Computed values

Task: estimate the vdW-DF-cx result for NaYbS2 (sodium ytterbium sulfide) in R-3m.
Answer: enthalpy of formation -1.7 eV atom⁻¹

Q: What does PBEsol give for α-lithium zinc orthophosphate?
A: The a-axis lattice constant is 17.267 Å, the b-axis length is 9.754 Å, the cell parameter along the c axis is 17.144 Å and the interaxial angle β is 111.02 °.

Q: What does MS2 give for AlB2-type chromium diboride?
A: The K0 is 251 GPa.
Experiment gives CrB2 (P6/mmm) a bulk modulus of 230 GPa (powder, high-pressure X-ray diffraction).

Q: What does optB86b-vdW give for cotunnite (lead dichloride) in Pnma?
A: The atomic volume is 26 Å³ per atom.
As measured, PbCl2 (Pnma) has a volume of 25.91 Å³/atom (diffraction).

Task: estimate the HISS result for Li2In2GeS6 in Cc (r2SCAN-optimized structure).
Answer: calculated electronic band gap 3.6 eV
In the lab, it shows a band gap of 3.45 eV (powder).

Task: estimate the PBE0 result for BaHgSe2 (barium mercury selenide) in Pmc2_1.
Answer: enthalpy of formation -1.4 eV atom⁻¹

Q: What does revPBE+D3 give for potassium tetrathioantimonate in Cmc2_1 (remark: without LO-TO splitting)?
A: The top zone-centre optical mode is 365 cm-1.
When K3SbS4 (Cmc21) is measured, the highest zone-centre phonon is 390 cm⁻¹ (powder, Raman).

Task: estimate the HSEsol result for YAG (yttrium aluminum garnet) in Ia-3d.
Answer: calculated Eg^dir 6.20 eV
As measured, it has a band gap of 6.6 eV (garnet).

Task: estimate the RPBE result for Pb3Bi2S6 (lead bismuth sulfide) in Cmcm (remark: it relaxed far from the starting structure).
Answer: atomic volume 28 Å³ per atom
Experimentally, it has a volume of 25.89 Å³/atom (diffraction).

Q: What does PBE+U give for ferrosilite (iron(II) metasilicate) in Pbca?
A: The spin moment of iron is 3.47 μ_B.

Q: What does OFR2 give for defect chalcopyrite mercury selenogallate?
A: The calculated electronic band gap is 1.1 eV.
Measurements on it find a band gap of 1.95 eV (defect chalcopyrite, 298 K).

Q: What does rVV10 give for K2Hg(CN)4 in Fd-3m?
A: The effective isotropic shear modulus μ is 1.74 GPa, the Young's modulus (isotropic average) is 5.05 GPa, the ν_iso is 0.455, the C11 is 23.0 GPa, the C12 is 16.8 GPa and the C13 is 16.8 GPa.